Computed values

BaLaMn2O6 (R-3) was studied in PBE+U, where its volume equals 13 Å³ per atom. Ba2CaB6O12 (R-3m) was studied in r2SCAN, where its volume equals 11 Å³ per atom. As measured, Ba2CaB6O12 (R-3) has a volume of 12.48 Å³/atom (diffraction). Mn3As2 (P-3m1) was studied in r2SCAN, where its volume equals 19 Å³ per atom. Within r²SCAN+rVV10, RbNaCdSe2 (Pnma) is found to have a volume of 29 Å³ per atom. Within r2SCAN, ordered Ta0.5Nb1.5O3 (R-3) is found to have a volume of 14 Å³ per atom. Within r2SCAN, Lu3SbF12 (Pm) is found to have a volume of 12 Å³ per atom. Within r2SCAN, ordered Lu2W1.5Mo1.5O12 (P2_12_12) is found to have a volume of 20 Å³ per atom. Within r²SCAN+rVV10, Gd6CoCl10 (P-1) is found to have a volume of 28 Å³ per atom. Within r2SCAN, RuBe2Si (Fm-3m) is found to have a volume of 10 Å³ per atom. Within r2SCAN, millerite (nickel(II) sulfide) (R3m) is found to have a volume of 14 Å³ per atom. Measurements on NiS (R3m) find a volume of 14.02 Å³/atom (diffraction). Within r²SCAN+rVV10, CaHg2I2 (P-3m1) is found to have a volume of 38 Å³ per atom. Within r2SCAN, Na2Li3Si2H13 (P321) is found to have a volume of 10 Å³ per atom. KCuSc2S4 (Cmcm) was studied in r2SCAN, where its volume equals 20 Å³ per atom. vacancy-ordered double perovskite Cs2PtCl6 (Fm-3m) was studied in r²SCAN+rVV10, where its volume equals 29 Å³ per atom. When it is measured, the volume is 29.35 Å³/atom (diffraction). Within PBE, Mn4Rh (I4/m) is found to have a volume of 12 Å³ per atom. LiAlTe2 (lithium aluminum telluride) (P4_12_12) was studied in r²SCAN+rVV10, where its volume equals 31 Å³ per atom.